Calculations on ZnO with SCAN yield a volume of 11.8 Å³/atom. Measurements on it find a volume of 11.90 Å³/atom (293 K, diffraction).
Calculations on Cu3TaSe2S2 (Cmm2) (+2% biaxial strain in the (001) plane) with DFT (PBE) yield a volume of 23.2 Å³/atom.